DFT results

PET-MAD-S 1.6 (machine-learned potential) predicts that intermetallic Ag7Al3 (Pmm2) has an atomic volume of 17 Å³ per atom.
MACE-MPA-0 (machine-learned potential) gives intermetallic NbNi4Al5 (P4/mmm) an atomic volume of 13 Å³ per atom.
r2SCAN+rVV10 gives SbVO4 (I41/a) an atomic volume of 12 Å³ per atom.
DFT (LDA) gives Sr2Pb4O4Br3Cl (P1) an atomic volume of 23 Å³ per atom.
DFT-PBEsol gives intermetallic ZrTa5Mo6 (Immm) an atomic volume of 17 Å³ per atom.
PET-MAD-S 1.6 (machine-learned potential) gives intermetallic CsIn3 (I-4m2) an atomic volume of 35 Å³ per atom. When it is measured, the volume is 34.77 Å³/atom (diffraction).
SevenNet-0 (machine-learned potential) gives Cs2RuF2Br4 (I4/mmm) (remark: doubtful: it relaxed to a cell whose proportions differ from the given one's by over 8%) an atomic volume of 33 Å³ per atom.
DFT-r2SCAN gives intermetallic Co2In3 (P-3m1) an atomic volume of 18 Å³ per atom.
r2SCAN+SOC predicts that intermetallic V3Ru5 (Pbam) has an atomic volume of 13 Å³ per atom.
DFT-PBEsol predicts that ScIn3AlN5 (Imm2) has an atomic volume of 14 Å³ per atom.
DFT-HSE06 predicts that Cd4HgSeTe4 (Imm2) has an atomic volume of 34 Å³ per atom.
DFT-r2SCAN gives the strontium iridium gallium germanide Sr2Ir2GaGe (P4mm) an atomic volume of 23 Å³ per atom.
CHGNet 0.3.0 (machine-learned potential) gives intermetallic Ti2RuRh (Fm-3m) an atomic volume of 15 Å³ per atom.
CAM-B3LYP gives Ag2BiSbF8 (I4/mmm) an atomic volume of 15 Å³ per atom.
DFT-HSE06 predicts that ordered Sn0.6Si0.3Ge0.1 (Imm2) has an atomic volume of 29 Å³ per atom.
HISS predicts that Zn2InMg (P-1) has an atomic volume of 19 Å³ per atom.
DFT-PBEsol predicts that the potassium sodium palladium sulfide KNaPdS2 (Cmc21) has an atomic volume of 22 Å³ per atom.
DFT-PBEsol predicts that intermetallic YTi2Ir2 (I4/mmm) has an atomic volume of 19 Å³ per atom.
DFT-HSE06 predicts that cadmium selenide (CdSe) (P42/mnm) has an atomic volume of 30 Å³ per atom. As measured, CdSe (P63mc) has a volume of 28.05 Å³/atom (diffraction).
HSE12s predicts that intermetallic ScHfIr2 (Immm) has an atomic volume of 17 Å³ per atom.
DFT-HSE06 gives HgInPSe (R3m) an atomic volume of 27 Å³ per atom.
DFT-r2SCAN predicts that K2Y2Si2SeS7 (P1) has an atomic volume of 25 Å³ per atom.
MACE-MPA-0 (machine-learned potential) gives the barium oxide Ba3O2 (I41md) an atomic volume of 39 Å³ per atom.
OFR2 gives Al2In2PAsSb2 (Amm2) an atomic volume of 28 Å³ per atom.
MACE-MPA-0 (machine-learned potential) predicts that chromium phosphide (CrP) (C2/c) has an atomic volume of 12 Å³ per atom. As measured, CrP (Pnma) has a volume of 12.47 Å³/atom (diffraction).
DFT-PBEsol predicts that intermetallic MoIr3Al2 (P4/mmm) has an atomic volume of 14 Å³ per atom.
DFT-PBEsol predicts that CaC2N2S2 (C2/c) has an atomic volume of 17 Å³ per atom. In experiments on it, the volume is 17.37 Å³/atom (diffraction).
DFT-PBEsol gives Pd5Ag3 (Fmmm) an atomic volume of 15 Å³ per atom.
PET-OMAD-S (machine-learned potential) predicts that intermetallic Ca2RhAl (R3m) has an atomic volume of 28 Å³ per atom.
DFT-PBEsol gives NaSmSe2 (R-3m) an atomic volume of 26 Å³ per atom.
DFT-PBEsol predicts that Li6SnSi2F18 (P3) has an atomic volume of 10 Å³ per atom.
DFT-PBEsol predicts that ordered Ga0.5Al0.5Sb (Cm) has an atomic volume of 29 Å³ per atom.